Computed values

Measurements on MgCrO4 (Cmcm) find a volume of 11.78 Å³/atom (diffraction).
Task: estimate the DFT (PBEsol) result for MgCrO<sub>4</sub> in Cmcm, orthorhombic.
Answer: volume 12 Å³/atom